First-principles data

We ran SevenNet-0 (machine-learned potential) on Cr2Ru2Fe2InGa (space group P-4m2, no. 115) (1 + 1 superlattice) and found that its V/N is 13.7 Å³/atom. When Ti2Ni (space group I4/mmm) is calculated with DFT-r2SCAN, the V/N is 14.4 Å³/atom. In the lab, Ti2Ni (Fd-3m) shows a volume of 15.11 Å³/atom (diffraction). We ran DFT-r2SCAN on Rb2Pt3Se2S2 (space group Cmmm, no. 65) (2 + 2 superlattice) and found that its V/N is 26.6 Å³/atom. When AgGaSeS (space group Pmm2) (1 + 1 superlattice) is calculated with DFT-r2SCAN, the V/N is 23.1 Å³/atom.